Simulation summary

[PBEsol] LaYS3 (P21/m): E_form = -2.2 eV/atom
[PET-OMat-S (machine-learned potential)] Ni3Ti-type ZrPd3: E_form = -0.8 eV/atom [experiment: formation enthalpy = -338 kJ/mol, or -0.875 eV per atom]
[r2SCAN+rVV10] Sr2PdCuAs2 (P-6m2): E_form = -1.0 eV/atom
[PBEsol] AgCuGa4 (P4/mmm): E_form = -0.1 eV/atom
[r2SCAN+rVV10] ordered Hf0.8Ti0.2S0.2Se1.8 (Cm): E_form = -1.5 eV/atom
[r2SCAN+SOC] Ca4HfNb3N8 (R-3m): E_form = -1.5 eV/atom
[r2SCAN-L] Cs2TaBr4I2 (I4/mmm): E_form = -1.5 eV/atom
[r2SCAN] Ga3SiCPN2 (Pm): E_form = -0.3 eV/atom
[r2SCAN] Pd4Se (Fdd2): E_form = -0.1 eV/atom
[SOGGA] Cs4HBr3 (Cmmm) (remark: doubtful: it includes the strain energy of another functional's geometry): E_form = -1.4 eV/atom
[PET-OMAD-S (machine-learned potential)] Ta2W3 (P4/mmm): E_form = -0.1 eV/atom
[HSE06] TaNb2Mo7W (Cm) (remark: doubtful: it includes the strain energy of another functional's geometry): E_form = -0.1 eV/atom